Computed values

Compound  Space group  Case  Method  Remark  Result  experiment
monoclinic AsGaIn2P2  C2  -  OFR2  doubtful: it includes the strain energy of another functional's geometry  energy of mixing from Ga3P2As and In3P2As in the C222 structure 12.49 meV/atom  -
alpha-SeSn  -  uniaxial [100] strain of +1.6%, laterally clamped  hybrid DFT (HSE06)  -  computed band gap 1.04 eV  unstrained SeSn (orthorhombic Pnma layered): band gap 0.94 eV (powder, 300 K, diffuse reflectance)
tetragonal HfNbRuZn  I4/mmm  -  PET-OMAD-S (machine-learned potential)  -  bulk modulus 161 GPa  -
monoclinic SSb2SeTe  P2_1/m  (010)-plane biaxial strain: +3%  r2SCAN+D3(BJ)  -  lattice constant a 7.316 Å; lattice constant b 4.040 Å; lattice constant c 10.64 Å; density 5.262 g/cm³; mean distance to the nearest neighbour 2.677 Å; shortest distance from Sb to its first shell of neighbours 2.502 Å  -
HgCdS2  Cm  -  hybrid DFT (HSE06)  -  computed band gap 1.19 eV  -
tetragonal AlLiS2  I-42d  -  DFT (PBEsol)  -  volume 19.6 Å³/atom  -
Mg4Cu4As3P  I4mm  -  MACE-MPA-0 (machine-learned potential)  -  formation energy -0.37 eV/atom  -
triclinic AgOTe  P1  (001)-plane biaxial strain: -1%  HSE12  -  computed smallest direct gap 2.211 eV  -
monoclinic CdHgSe3Zn  Cc  -  DFT (LDA)  doubtful: it includes the strain energy of another functional's geometry  energy of mixing from HgZn2Se3 and HgCd2Se3 in the Cc structure 1.723 meV/atom  -
AuIn  P63/mmc  -  DFT (PBEsol)  -  density of states within about 0.2 eV of the Fermi level 0.457 states/eV per atom; mean Fermi velocity 9.670 10⁵ m/s; Drude plasma energy (mean over directions) 7.686 eV; Drude plasma energy (in the basal plane) 7.923 eV; Drude plasma energy (along c) 7.190 eV; resistivity times mean free path, ρλ (mean over directions) 9.407 10⁻¹⁶ Ω m²  -
monoclinic AsCo2SbSe2  P2_1  at the lattice parameters of Co2SbAsS2  DFT (PBEsol)  -  computed band gap 0.28 eV  -
ScAgTe2  R3m  -  BEEF-vdW  -  formation energy -0.78 eV/atom  -